As measured, bulk BaZrN2 (P4/nmm) has a smallest direct gap of 1.99 eV (298 K, diffuse reflectance). According to GW (G0W0@r2SCAN), a (100) slab of BaZrN2 (space group P4/nmm) (6.2 Å slab) has a calculated Eg^dir of 2.187 eV.

According to r2SCAN+rVV10, a (11-20) slab of RbK3Na2As2 (space group P3m1) (13.3 Å slab) has a calculated Eg^dir of 0.295 eV.

At the HISS level, a (100) slab of In3Ga2AsSb4 (space group Imm2) (8.9 Å slab) shows a calculated Eg^dir of 1.258 eV.

According to HISS, MgCd2ZnS4 (space group R3m) has a calculated Eg^dir of 3.038 eV and a reciprocal of the direction-averaged inverse hole effective mass of 0.532 mₑ.

Measurements on bulk Sb2SeTe2 (alloy, R-3m) find a band gap of 0.24 eV (300 K, infrared transmission). At the DFT-LDA level, an ultrathin sheet of Sb2SeTe2 (space group C2/m) (1 monolayer) shows a calculated Eg^dir of 0.818 eV.

Experimentally, CdI2 (P63mc) has a smallest direct gap of 3.8 eV (at an unstated temperature, by optical reflectivity, on a single crystal). According to mBEEF, an ultrathin sheet of cadmium diiodide (space group P-3m1) (thickness of 3 layers) has a calculated Eg^dir of 3.059 eV.

According to hybrid DFT (HSE06), a (11-20) slab of GaAl4N2As3 (space group R3m) (5.5 Å slab) (remark: doubtful: the cells may differ in a second way, such as a distortion that only some of them made, so their differences needn't come from the stated change) has a calculated Eg^dir of 1.254 eV.

At the hybrid DFT (HSE06) level, a (100) film of Al2BP3 (about 7 Å thick (on the ordered crystal's own axes), with As for the outermost P) shows a calculated Eg^dir of 1.365 eV.

In the lab, bulk Ga0.5In0.5Sb (alloy, F-43m) shows a band gap of 0.34 eV. According to r2SCAN-L, the (110) surface of InGaSb2 (space group Pmc21) (11.6 Å film) has a calculated Eg^dir of 0.840 eV.

At the DFT (PBEsol) level, a (11-20) slab of OsTlO3 (space group R-3) (10.7 Å slab) (remark: doubtful: the gap is so narrow that the bands may be crossed or inverted) shows a calculated Eg^dir of 0.062 eV.

Measurements on P (black phosphorus, 3 layers, Cmce) find an optical gap of 0.84 eV (few layers, 3 layers, 300 K, photoluminescence). According to LDA (VWN), a sheet of P (space group P-3m1) (1 layer) has a calculated Eg^dir of 2.030 eV.

At the r2SCAN+D3(BJ)-ATM level, a (100) slab of InGa3Al2As6 (space group C2) (18.2 Å slab) shows a calculated Eg^dir of 1.246 eV.

At the hybrid DFT (HSE06) level, Ga2SnTe (space group I-42d) shows a calculated Eg^dir of 0.606 eV.

At the r2SCAN+D3(BJ)+SOC level, an ultrathin sheet of HgTeCl (space group P-1) (thickness of 2 layers) shows a calculated Eg^dir of 1.267 eV.

According to HSE12s, the (10-11) surface of CaZrO3 (space group R-3) (9.2 Å film) has a calculated Eg^dir of 5.182 eV.

When bulk CuNbO3 (C2/m) is measured, the smallest direct gap is 2.09 eV (powder, diffuse reflectance). At the hybrid DFT (HSE06) level, a (010) slab of CuNbO3 (space group P-1) (4.5 Å slab) shows a calculated Eg^dir of 2.358 eV.

According to HSEsol, In3P2As (space group C2) has a calculated Eg^dir of 0.907 eV.

According to HSEsol, a (010) slab of PbSn5Te6 (space group C2/m) (13.4 Å slab) has a calculated Eg^dir of 0.816 eV.

According to HSE12, Zn6S5Se (space group C2) has a calculated Eg^dir of 3.431 eV.

According to WC, a (100) slab of NaMg2AlS4 (space group I-42m) (9.0 Å slab) has a calculated Eg^dir of 2.152 eV.

At the DFT (r2SCAN) level, a (11-20) slab of LiSnBr3 (space group R3c) (14.4 Å slab) shows a calculated Eg^dir of 3.120 eV.

At the hybrid DFT (HSE06) level, CaHgBr2 (space group R-3m) shows a calculated Eg^dir of 4.055 eV and a reciprocal of the direction-averaged inverse hole effective mass of 1.418 mₑ.

At the hybrid DFT (HSE06) level, a (110) slab of LaOH (space group F-43m) (9.9 Å slab) shows a calculated Eg^dir of 4.269 eV.

At the rev-vdW-DF2 level, In3GaTeSe3 (space group Pm) shows a calculated Eg^dir of 0.202 eV.

At the hybrid DFT (HSE06) level, a (010) slab of La4N2SSe2 (space group C2/m) (6.0 Å slab) shows a calculated Eg^dir of 0.629 eV.

According to DFT-LDA, a (001) slab of calcium nitride fluoride (space group Fd-3m) (12.3 Å slab) has a calculated Eg^dir of 1.373 eV.

According to DFT (r2SCAN), the (11-20) surface of HfTiNi2Si2 (space group R3m) (7.9 Å film) has a calculated Eg^dir of 0.244 eV.

At the HISS level, a (100) slab of K2TlPO4 (space group Imm2) (14.2 Å slab) shows a calculated Eg^dir of 4.246 eV.

Experimentally, HfO2 (P21/c) has a smallest direct gap of 5.61 eV (monoclinic, powder, 300 K, diffuse reflectance). At the DFT (r2SCAN) level, monoclinic HfO2 (space group P21/c) shows a calculated Eg^dir of 4.665 eV.

At the r2SCAN+D3(BJ) level, an ultrathin sheet of AgInP2Se6 (space group P-31c) (thickness of 4 layers) shows a calculated Eg^dir of 1.189 eV.

According to HSEsol, the (001) surface of Cu2ZrSSeTe (space group C2/m) (7.0 Å film) has a calculated Eg^dir of 1.023 eV.

According to DFT-LDA, Te2As2S (space group P-1) has a calculated Eg^dir of 0.241 eV.